Computed values

crystal	space group	case	method	theoretical energy band gap [eV]	measured
monoclinic Sn2PbBaF8	C2/m, no. 12	-	HSE06@PBE	5.00	-
chalcopyrite cadmium germanium arsenide(110) surface	-	4.2 Å film	HSEsol	1.51	bulk CdGeAs2 (I-42d): band gap = 0.57 eV
Si3H	-	two-dimensional structure, with F for the outermost H	DFT-HSE06	1.58	-
Mo3TaN4	-	film, in (10-10) orientation,, about 7 Å thick, with P for the outermost N	DFT-PBEsol	0.00	-